Within GGA-PBE, MnFePd<sub>6</sub> (space group P4/mmm, no. 123) is found to have a volume of 15 Å³/atom. Within PBE+U, ErCrTeO<sub>6</sub> (space group P-31c, no. 163) is found to have a volume of 12 Å³/atom. Within DFT-LDA, breithauptite (NiSb) (space group P63/mmc) is found to have a volume of 16 Å³/atom. Measurements on NiSb (P63/mmc) find a volume of 17.22 Å³/atom (diffraction). Ca<sub>2</sub>AuAs (space group Fm-3m, no. 225) (-1.5% biaxial strain in the (110) plane) was studied in CHGNet 0.3.0 (machine-learned potential), where its energy relative to the unstrained cell equals 1.762 meV/atom and its mean in-plane stress, positive in tension equals -0.816 GPa. Within r²SCAN, praseodymium mononitride (space group Fm-3m, no. 225) (+1% biaxial strain in the (001) plane, other dimensions held) is found to have a net magnetic moment of 1.0 μB/atom. Within RPBE, RuNiAl<sub>2</sub> (space group P4/mmm, no. 123) (+1.6% uniaxial strain along [001]) is found to have a volume of 13 Å³/atom. ordered Sn<sub>0.125</sub>Ge<sub>0.875</sub> (space group P3m1, no. 156) was studied in GGA-PBEsol, where its elastic constant C44 equals 33.85 GPa. Within GGA-PBE, ZrPbSi<sub>2</sub>O<sub>8</sub> (space group Pmmm, no. 47) (at 5 GPa) is found to have a volume of 11 Å³/atom. InAl<sub>5</sub>N<sub>6</sub> (space group P3m1, no. 156) was studied in B3LYP, where its computed band gap equals 3.1 eV. Within PBE+D3, ordered AlP<sub>0.5</sub>Sb<sub>0.5</sub> (space group P-4m2, no. 115) is found to have a volume of 25 Å³/atom. CuAlSb<sub>4</sub>O<sub>12</sub> (space group P2/m, no. 10) was studied in r²SCAN, where its net magnetic moment equals 0.0 μB/atom. RhPtAl<sub>2</sub> (space group P4/mmm, no. 123) was studied in GGA-PBEsol, where its density of states within about 0.2 eV of the Fermi level equals 0.392 states/eV per atom, its mean Fermi velocity equals 5.893 10⁵ m/s, its elastic constant C11 equals 216.7 GPa, its elastic constant C12 equals 236.6 GPa, its elastic constant C13 equals 159.0 GPa and its elastic constant C33 equals 331.8 GPa. ScB<sub>5</sub>P<sub>6</sub> (space group Amm2, no. 38) was studied in GFN1-xTB (tight binding), where its volume equals 15 Å³/atom. zirconium(IV) selenide (space group I4<sub>1</sub>/amd, no. 141) was studied in LAK, where its computed smallest direct gap equals 0.751 eV. When ZrSe2 (P-3m1) is measured, the smallest direct gap is 1.61 eV. rock-salt vanadium monocarbide (on the lattice of VN) was studied in SevenNet-0 (machine-learned potential), where its elastic constant C11 equals 449.1 GPa, its elastic constant C12 equals 242.9 GPa and its elastic constant C44 equals -24.20 GPa. TaNbW<sub>2</sub>Mo<sub>2</sub> (space group Amm2, no. 38) (+0.8% biaxial strain in the (100) plane) was studied in MACE-MPA-0 (machine-learned potential), where its volume equals 17 Å³/atom. Within GGA-PBEsol, Al<sub>3</sub>P<sub>2</sub>As (space group Pmm2, no. 25) (+3.6% shear strain between [001] and [100]) is found to have a hole mass (harmonic mean over directions) of 0.300 m_e. Within PBE+U, BaLuMn<sub>2</sub>O<sub>5</sub> (space group P4/nmm, no. 129) is found to have a volume of 13 Å³/atom. InGa3O6 (space group Cm) (-1% uniaxial strain along [001]) was studied in GGA-PBE, where its energy relative to the unstrained cell equals 0.393 meV/atom and its uniaxial stress, positive in tension equals -1.082 GPa. CSi<sub>7</sub> (space group Cm, no. 8) (+1.5% biaxial strain in the (001) plane, other dimensions held) was studied in PET-OMat-S (machine-learned potential), where its energy relative to the unstrained cell equals 5.786 meV/atom and its mean in-plane stress, positive in tension equals 3.430 GPa. Within r²SCAN, LaAg (space group Pm-3m) (on the lattice of ScAg) is found to have a density of states within about 0.2 eV of the Fermi level of 0.914 states/eV per atom and a mean Fermi velocity of 6.120 10⁵ m/s. Within GGA-PBEsol, Hf<sub>3</sub>GeO<sub>8</sub> (space group Pmm2, no. 25) (at 12 GPa) is found to have a longest distance from Ge to its first shell of neighbours of 1.920 Å and a change in volume of -5.697 %. Within GGA-PBEsol, a 2D sheet of InGaSSe (-0.75% biaxial strain in its plane) (remark: doubtful) is found to have an electron affinity of 4.3 eV. ReMoO<sub>6</sub> (space group P4/mmm, no. 123) (at 2.5 GPa) was studied in MS2, where its density of states within about 0.2 eV of the Fermi level equals 0.157 states/eV per atom. AuGaSeTe (space group P-6m2, no. 187) (at 1 GPa) was studied in PBE+D3, where its density of states within about 0.2 eV of the Fermi level equals 0.401 states/eV per atom. Ni6Ge2P (space group P-62m) (+2% biaxial strain in the (0001) plane) was studied in GGA-PBEsol, where its strain normal to the (0001) plane equals -3.607 %. Within GGA-PBEsol, Cu<sub>2</sub>GaAlO<sub>4</sub> (space group P-3m1, no. 164) (+2.4% biaxial strain in the (10-10) plane) (remark: without LO-TO splitting) is found to have a highest zone-center phonon frequency of 738 cm-1. Within HSE06@PBE, ordered W<sub>0.75</sub>Mo<sub>0.25</sub>O<sub>3</sub> (space group Amm2, no. 38) (-3% uniaxial strain along [100], other dimensions held) is found to have a computed smallest direct gap of 2.007 eV. Within PET-OMAD-S (machine-learned potential), lead zirconate titanate 50/50 (space group P4mm, no. 99) (+0.5% biaxial strain in the (001) plane) is found to have an energy relative to the unstrained cell of 0.366 meV/atom and a mean in-plane stress, positive in tension of 0.885 GPa. Pb2HfSnO6 (space group Pmm2) was studied in GGA-PBE, where its density equals 9.321 g/cm³, its mean distance to the nearest neighbour equals 2.153 Å, its lattice constant a equals 4.148 Å, its lattice constant b equals 8.244 Å, its lattice constant c equals 4.208 Å and its mean distance from the Hf site to its 5 nearest neighbours equals 2.068 Å. SnGeSi<sub>2</sub>O<sub>8</sub> (space group Pm, no. 6) was studied in DFT-LDA, where its computed band gap equals 2.6 eV. Within r²SCAN, Sc2InGaO6 (space group R3) is found to have a lattice constant a of 5.301 Å, a lattice constant c of 14.20 Å, a density of 5.338 g/cm³ and a mean distance to the nearest neighbour of 2.028 Å.